Simulation summary

Mo2Co [No. 140] by HSE -> min. optical phonon freq. at Γ (imag. as negative) -35.57 1/cm
LaNbS4 [P2/c] by r²SCAN -> min. optical phonon freq. at Γ (imag. as negative) 70.04 1/cm
K4CdP2 [No. 166] by WC -> computed Eg 0.9 eV
LiCuGa2Se4 [I-42m] by PET-OMAD-S (machine-learned potential) -> C44 29.29 GPa, νH 0.308, longitudinal sound velocity vl (polycrystalline) 4.098 km/s, transverse elastic wave velocity in the polycrystal 2.160 km/s, θD^el 256.7 K
TiV2 [No. 227] by PET-OMat-S (machine-learned potential) -> C11 111.8 GPa, C12 130.5 GPa, C44 -0.14 GPa
Li3LuBr6 [No. 146] by HSE -> computed minimum direct energy gap 5.978 eV
Ti5Ta [P-1] by GGA-PBEsol -> average volume per atom 17 Å³ per atom
monoclinic AlNbO4, +3% uniaxial strain along [010] by r²SCAN -> length of lattice vector a 12.00 Å, cell length b 3.879 Å, lattice constant c 6.444 Å, theoretical density 4.265 g/cm^3, average nearest-neighbour interatomic distance 1.858 Å, longest O bond length in the first coordination shell 2.146 Å [lab value: AlNbO4 (C2/m): a = 12.156, b = 3.735, c = 6.489 Å (X-ray powder diffraction, on the paper's own axes)]
CsPbCl3 [R-3c], on the lattice of CsPbBr3 by r²SCAN -> computed minimum direct energy gap 2.900 eV
BaCaIrAgN [No. 74] by rev-vdW-DF2 -> computed Eg 0.0 eV
W4GaGeC2 [No. 187] by GGA-PBEsol -> average volume per atom 13 Å³ per atom
SrCuGe [No. 109] by r²SCAN -> E_f -0.5 eV atom⁻¹
LaTiZnGe2 [No. 119] by r²SCAN -> theoretical density 6.513 g/cm^3, average nearest-neighbour interatomic distance 2.717 Å, length of lattice vector a 4.151 Å, lattice constant c 11.76 Å, mean Zn-site bond distance (CN = 8) 2.759 Å
ordered Mg0.5Hg0.5O [No. 166] by r²SCAN -> computed Eg 2.3 eV
Mn3Co4Ge [I4/mmm], -0.8% biaxial strain in the (100) plane by PET-OMat-S (machine-learned potential) -> average volume per atom 11 Å³ per atom
TaNi2Al [No. 225] by PET-MAD-S 1.6 (machine-learned potential) -> min. optical phonon freq. at Γ (imag. as negative) 120.8 1/cm